{"compound": "InS", "space_group": "Pnnm", "method": "DD-r²SCANH with spin-orbit coupling", "computed E_gap [eV]": 2.49, "observed": "band gap 1.9 eV (single crystal, 300 K, optical measurements)"}
{"compound": "MgMnO4", "space_group": "P-1", "method": "r²SCAN", "computed E_gap [eV]": 0.00}
{"compound": "kesterite Ag2ZnGeS4", "space_group": "I-4", "method": "an optimally tuned hybrid with spin-orbit coupling", "computed E_gap [eV]": 2.50, "observed": "Ag2ZnGeS4 (tetragonal, I-42m): band gap 2.5 eV"}
{"compound": "In2GaBAs4", "space_group": "I-4", "method": "HSE06", "computed E_gap [eV]": 1.21}
{"compound": "KNa2BiO4", "space_group": "P2/c", "method": "HSE06", "computed E_gap [eV]": 2.56}
{"compound": "YMg15ScSi7O32", "space_group": "Cm", "method": "r²SCAN0", "computed E_gap [eV]": 7.60}
{"compound": "BaAlGeN3", "space_group": "P2_1", "method": "HSE06", "computed E_gap [eV]": 4.17}
{"compound": "La2SnO2S3", "space_group": "Pnma", "method": "r²SCAN+rVV10", "computed E_gap [eV]": 2.10}